First-principles data

NiCuO2 (I4122), under biaxial strain of +2% in the (100) plane / PBEsol / volume: 10.2 Å³ per atom
B1 ScSe, under biaxial strain of -1.5% in the (111) plane / HSE06 / volume: 19.8 Å³ per atom [observed: unstrained ScSe (Fm-3m): volume = 20.09 Å³/atom (diffraction)]
C24H56BiI9N4 (P-1) / PET-MAD-S 1.6 (machine-learned potential) / volume: 12.9 Å³ per atom [observed: volume = 12.49 Å³/atom (290 K, diffraction)]
K3CsS2 (P-4m2) / SevenNet-0 (machine-learned potential) / volume: 37.7 Å³ per atom
TiTa4Mo (F-43m) / HSE06 / volume: 18.2 Å³ per atom
AlAgSiTe2Se2 (P1) / PET-OMAD-S (machine-learned potential) / volume: 27.2 Å³ per atom
AlYLaMg (P42/mmc) / MACE-MPA-0 (machine-learned potential) / volume: 27.1 Å³ per atom
InHf4C2Sb (P-6m2) / r2SCAN / volume: 17.4 Å³ per atom
TiSe (P-6m2) / GFN1-xTB (tight binding) / volume: 18.3 Å³ per atom [observed: TiSe (P63/mmc): volume = 17.06 Å³/atom (diffraction)]
NiCu2Co2 (P-1), ordered, space group P-1, 61% unlike pairs / r2SCAN / volume: 11.1 Å³ per atom
AlGaAs2 (Pmc21) / PBEsol / volume: 22.8 Å³ per atom
CaPAsO6 (P312) / SevenNet-0 (machine-learned potential) / volume: 11.1 Å³ per atom
V5Se2S2 (C2/m), under biaxial strain of +1.2% in the (001) plane / r2SCAN / volume: 15.1 Å³ per atom
Sn2Co (I4/mcm) / PBEsol / volume: 17.7 Å³ per atom [observed: volume = 18.42 Å³/atom (diffraction)]
B2 PdMn (Pm-3m), under biaxial strain of -1.2% in the (001) plane / PET-OMat-S (machine-learned potential) (remark: not the ground state) / volume: 15.2 Å³ per atom [observed: unstrained PdMn (Pm-3m): volume = 15.63 Å³/atom (diffraction)]
γ-In4Cu9, at p = 7.5 GPa / r2SCAN / volume: 13.7 Å³ per atom